When AlTi [P$\bar{6}$m2] is calculated with r²SCAN, the net magnetic moment is 0.32 μB per atom. When TlCuC$_2$O$_6$ [R$\bar{3}$] is calculated with LDA+U, the net magnetic moment is 0.04 μB per atom. We ran GGA-PBE on AlAu$_2$CrV$_8$ [Pmmm] and found that its net magnetic moment is 0.00 μB per atom. When CoCu [P63/mmc] (+1.5% biaxial strain in the (0001) plane) is calculated with revTPSS, the net magnetic moment is 0.81 μB per atom. When V$_2$Be$_2$GeO$_7$ [P$\bar{4}$2$_1$m] is calculated with PBE+U, the net magnetic moment is 0.00 μB per atom. When Co2Ag3Al [P2/m] is calculated with GGA-PBE, the net magnetic moment is 0.33 μB per atom. We ran r²SCAN on ScFeO$_3$ [R32] (lattice fixed to that of FeAlO$_3$) and found that its net magnetic moment is 1.00 μB per atom. When V$_2$LiO$_4$ [Fd$\bar{3}$m] (Fd-3m input geometry) is calculated with vdW-DF, the net magnetic moment is 0.42 μB per atom. We ran WC on FeCrAs$_2$ [P$\bar{3}$m1] and found that its net magnetic moment is 0.63 μB per atom. When K2Ag4Co2O5 [P21/c] is calculated with r²SCAN, the net magnetic moment is 0.00 μB per atom. We ran vdW-DF-cx on CrSe$_2$ [P$\bar{3}$m1] and found that its net magnetic moment is 0.73 μB per atom. We ran GGA-PBE on Al$_3$Ir$_2$Mn$_3$ [P$\bar{6}$m2] and found that its net magnetic moment is 1.23 μB per atom. We ran vdW-DF-cx on rhombohedral Bi₂FeAlO₆ [R3, no. 146] (biaxially strained by +1% in the (0001) plane) (remark: not the ground state) and found that its net magnetic moment is 0.50 μB per atom. We ran DFT-LDA on T-phase FeBiO$_3$ (+4.5% (001) biaxial strain) and found that its net magnetic moment is 0.00 μB per atom. Experiment gives FeBiO3 (perovskite) a saturation moment per atom of 0.01 μB (in a saturating field, 5 K, weak ferromagnetism of canted antiferromagnet, epitaxial film, SQUID magnetometry). When stannite SnMnCu$_2$S$_4$ [I$\bar{4}$2m] is calculated with r2SCAN+rVV10, the net magnetic moment is 0.62 μB per atom. Measurements on it find a saturation moment per atom of 0.5875 μB (in a saturating field, 1.4 K, vibrating-sample magnetometry). We ran GGA-PBE on Rh$_3$Mn$_2$VGe$_3$ [Ima2] and found that its net magnetic moment is 1.02 μB per atom. We ran r2SCAN+rVV10 on Co$_3$Fe$_5$ [Im$\bar{3}$m] and found that its net magnetic moment is 2.36 μB per atom. When FeNi [R$\bar{3}$m] is calculated with GGA-PBE, the net magnetic moment is 1.60 μB per atom. As measured, Fe0.5Ni0.5 (alloy, Fm-3m) has a saturation moment per atom of 1.56 μB (single crystal, 300 K, disordered, volume magnetization). When Hf2WVO8 [Cmmm] is calculated with r2SCAN+rVV10, the net magnetic moment is 0.25 μB per atom. When Ce$_2$NAs [P3m1] is calculated with WC, the net magnetic moment is 0.50 μB per atom. When TiZrN2 [P-6m2] is calculated with GGA-PBE, the net magnetic moment is 0.13 μB per atom. When FeNaKF$_4$ [I4mm] (+1% [001] uniaxial strain) is calculated with GGA-PBEsol, the net magnetic moment is 0.00 μB per atom. We ran r²SCAN on bcc Fe [Im-3m] (-3.6% uniaxial strain along [001]) and found that its net magnetic moment is 2.64 μB per atom. As measured, unstrained Fe (bcc, Im-3m) has a saturation moment per atom of 2.2 μB. We ran GGA-PBE on NiMnFe [Fmm2] (+2% [100] uniaxial strain) and found that its net magnetic moment is 0.00 μB per atom. We ran DFT-LDA on 2H-VS$_2$ (lattice fixed to that of TaS$_2$) and found that its net magnetic moment is 0.20 μB per atom. We ran HSEsol on NbRuO$_4$ [Cmmm] (-0.8% [100] uniaxial strain) and found that its net magnetic moment is 0.18 μB per atom. We ran DFT-LDA on AlMn$_2$Nb [Fm$\bar{3}$m] and found that its net magnetic moment is 0.49 μB per atom. When Au$_2$Ti [I4/mmm] is calculated with AM05, the net magnetic moment is 0.00 μB per atom. When VIn$_2$CS [P$\bar{6}$m2] is calculated with r²SCAN, the net magnetic moment is 0.18 μB per atom. When FeMn$_5$Ge$_2$ [Amm2] is calculated with GGA-PBEsol, the net magnetic moment is 1.15 μB per atom. When MnFePtPd5 [Pmmm] is calculated with GGA-PBE, the net magnetic moment is 1.08 μB per atom. When V$_6$O$_{13}$ [C2/m] (-1.5% (001) biaxial strain) is calculated with r2SCAN+rVV10, the net magnetic moment is 0.21 μB per atom.